First-principles data

crystal & symmetry & system & method & remark & result & expt. \\
\hline
ordered W$_{0.5}$Mo$_{0.5}$N & Pmm2 & +2% isotropic strain within the (010) plane & SevenNet-0 (machine-learned potential) & - & volume 10.7 Å³ per atom & - \\
zinc-blende iron mononitride & F-43m & - & PBEsol & - & volume 9.2 Å³ per atom & volume = 9.99 Å³/atom (diffraction) \\
WTiCP & R3m & +2.4% isotropic strain within the (10-10) plane & PBEsol & - & volume 12.8 Å³ per atom & - \\
GeBiInTe$_4$ & I-4m2 & - & WC & - & computed band gap 0.00 eV & - \\
Ge15Si & P3m1 & -1.2% biaxial strain in the (0001) plane & PBE & doubtful & energy relative to the unstrained cell 3.107 meV/atom & - \\
In$_6$ClBr$_5$ & C2/m & - & LAK & doubtful: it includes the strain energy of another functional's geometry & energy of formation -1.00 eV per atom & - \\
ordered Ge$_{0.25}$Si$_{0.75}$C & P3m1 & +1.5% [0001] uniaxial strain & GLLB-SC & - & hole mass (harmonic mean over directions) 0.692 m_e & - \\
YFeO$_3$ (yttrium orthoferrite) & P6$_3$/mmc & spin-restricted & r2SCAN & - & density of states within about 0.2 eV of the Fermi level 1.211 states/eV per atom; energy relative to the ferromagnetic start 2230 meV per Fe atom & - \\
ordered Ba$_{0.5}$Sr$_{0.5}$TiO$_3$ & I4mm & +1.5% shear, axes [001] and [100] & LDA & - & computed band gap 1.79 eV & Ba0.5Sr0.5TiO3 (alloy, Pm-3m): band gap = 3.46 eV (film, optical absorption edge) \\
Ge$_2$Ga$_2$O$_5$ & P-3m1 & - & rev-vdW-DF2 & - & computed smallest direct gap 0.970 eV & - \\
ordered Mg$_{0.4}$Zn$_{0.6}$O & R-3m & 6 GPa & LDA & - & hole mass (harmonic mean over directions) 1.202 m_e & - \\
rhombohedral lanthanum gallate & R-3c & +1.5% [0001] uniaxial strain & LDA & - & computed smallest direct gap 3.366 eV & unstrained LaGaO3 (Pnma): band gap = 4.4 eV \\